When the (110) surface of CrAl4 (I4/m) (9.1 Å film) is calculated with HSE, the calculated band gap is 0.00 eV.
We ran r²SCAN on a (100) slab of Ba₂Cu₃Se₂O₂ (No. 139) (slab thickness = 8.0 Å) and found that its calculated band gap is 0.00 eV.
When chalcopyrite LiGaTe₂ (No. 122) is calculated with GW (G0W0 from PBE), the calculated band gap is 2.60 eV. When it is measured, the band gap is 2.41 eV.
When Hf₂TiSnZn₂N₂ (No. 38) is calculated with SOGGA11, the calculated band gap is 0.00 eV.
We ran RS-DDH on TaNbO₅ (No. 129) and found that its calculated band gap is 4.48 eV.
When Sc₂Te₃ (No. 70) is calculated with LAK, the calculated band gap is 0.41 eV.
When pyrite-type PbO2 (Pa-3) is calculated with HSE, the calculated band gap is 0.00 eV. Measurements on PbO2 (β, P42/mnm) find an optical gap of 1.7 eV.
When Ba₂Ni₂As₂N (No. 2) is calculated with PBEsol+DMFT, the calculated band gap is 0.00 eV.
When Ge₃SnSiC₃ (No. 8) is calculated with HSE, the calculated band gap is 0.62 eV.
When Mg₄Rh₂SnGe (No. 187) is calculated with GGA-PBEsol, the calculated band gap is 0.00 eV.
When a (100) slab of Bi₂CuO₄ (No. 139) (slab thickness = 9.8 Å) is calculated with HISS, the calculated band gap is 0.00 eV. In the lab, bulk Bi2CuO4 (P4/ncc) shows a band gap of 1.75 eV.
When the (100) surface of Pb2CdS3 (Imm2) (4.2 Å film) is calculated with r2SCAN+rVV10, the calculated band gap is 2.06 eV.